Formula	Symmetry	System	Theory	Theoretical band gap [eV]	experiment
CaFCl	P6_3/mmc	(11-20) surface plane, 7.8 Å thick film	revPBE	5.40	-
strontium barium rhodium oxide SrBaRhO4	I4mm	-	SCAN	0.00	-
sodium tantalum oxide NaTa2O6	Fd-3m	-	PBE	0.00	-
α-gallia	-	(0001) surface plane, 9.0 Å thick film	rev-vdW-DF2	2.81	bulk Ga2O3 (α, corundum, R-3c): band gap = 5.1 eV
indium aluminum antimonide InAl2Sb3	P3m1	(11-20) surface plane, 8.8 Å thick film	PW91	0.78	-
PbSnS2	R-3m	(10-10) surface, 5.9 Å film	HSE06@PBE	0.98	bulk PbSnS2 (Pnma): optical gap = 1.05 eV
wurtzite ZnSe	P63mc	(10-10) surface, 6.9 Å film	PBE+D3(BJ)	2.07	bulk ZnSe (wurtzite, P63mc): band gap = 2.8 eV
ScSbTe3	P2/m	-	PBE+D3(BJ)	0.16	-
molybdenum tungsten telluride MoWTe4	C2/m	atomically thin sheet, 2L	PBE0@PBE	2.08	-
tungsten monophosphide	P-6m2	(11-20) surface plane, 11.2 Å thick film	revPBE	0.00	bulk WP (Pnma): band gap = 0 eV (a metal, no gap)
Na2Te	-	(110) film, about 8 Å thick, with K for the outermost Na	HSE06@PBE	2.45	-
SiGeO4	P6_3	-	r²SCAN	5.17	-
rucklidgeite (PbBi2Te4)	-	atomically thin sheet, 2L	r2SCAN+rVV10	0.93	PbBi2Te4 (R-3m): band gap = 0.23 eV (an indirect gap, at 17 K, by angle-resolved photoemission, on a single crystal)
Fe5PtNi4 intermetallic	Pmmm	-	r²SCAN	0.00	-
pyrite-type zinc diselenide	-	(110) surface plane, 6.6 Å thick film	PBEsol	0.75	-
Ga2SeS	P3m1	-	GLLB-SC	1.99	-